crystal & space group & case & functional & result & lab value \\
\hline
NaCl-type BaTe & - & - & HSE06 & calculated smallest direct band-gap energy E_g,dir 2.71 eV & - \\
ordered Hg0.25Zn0.75Te & Pmn21 & - & perturbation theory (r2SCAN) & electronic relative permittivity ε_el provided to AMSET 8.6 & - \\
BaPt2SnBi & P21/m & - & r2SCAN & volumetric mass density 11.22 g/cm³; energy relative to competing phases -11 meV/atom; cohesive energy per atom 4.58 eV/atom; DOS at the Fermi level 0.42 per eV per atom & - \\
scheelite-type SrMoO4 & - & temperature: 300 & r2SCAN+U & maximum directional κ_L at room temperature from the r2SCAN+U phonon Boltzmann transport equation 3.87 W/m-K; average κ_L at room temperature without isotope scattering (r2SCAN+U, phonon BTE) 3.74 W/m-K; r2SCAN+U BTE 4ph share of heat-carrying phonon scattering at room temperature 7.8 %; phonon mean free path at 50% cumulative lattice thermal conductivity at room temperature (BTE, r2SCAN+U) 16.4 nm; lattice thermal conductivity along the a axis at room temperature from the Boltzmann transport equation with r2SCAN+U 3.87 W/m-K; r2SCAN+U phonon thermal conductivity in the b direction at room temperature from the Boltzmann transport equation 3.87 W/m-K & thermal conductivity 4.04 W/(m K) (in the basal plane, 295 K, quoted from Flournoy and Brixner 1965) \\
Mg2PdIn & F-43m & - & r2SCAN & average volume per atom 18.2 A^3/atom & - \\
Fe5Ir (100) surface & Cmmm & - & r2SCAN & surface energy 2.54 J/m2 & - \\
Nb3VS6 & P6322 & - & r2SCAN & formation energy per atom -1.41 eV/atom & - \\
ordered MgSn0.5Si0.5P2 & I-4 & - & r2SCAN+rVV10 & formation energy per atom -0.46 eV/atom & - \\
Pt2MnAl & I4/mmm & (100) surface & r2SCAN & surface energy 1.29 J/m2 & - \\
monazite-type PrVO4 & - & - & r2SCAN & volumetric mass density 5.21 g/cm³; energy relative to competing phases 23 meV/atom & PrVO4 (I41/amd): density 4820 kg/m³ \\
KZn4Sb3O12 & R3 & - & r2SCAN & net magnetization 0.00 μ_B/atom & - \\
Dy2TeS2 & Immm & - & r2SCAN, on the structure from HSE06 & high-frequency dielectric constant calculated with r2SCAN 6.17 & - \\
MoCr2B4 & Immm & - & r2SCAN & formation energy per atom -0.41 eV/atom & - \\
La3YO & Pm-3m & - & anisotropic Eliashberg theory in r2SCAN & T_c (anisotropic Eliashberg, r2SCAN, any SOC correction included) 1.1 K & - \\
Sc3ZrN4 & Cmmm & - & r2SCAN & ρ_ph(300 K) along the best-conducting direction (r2SCAN, SOC-corrected where applicable) 11.14 micro-ohm cm & - \\
ScHf4TaGe4 (110) surface & P4/m & - & r2SCAN & surface energy 1.76 J/m2 & - \\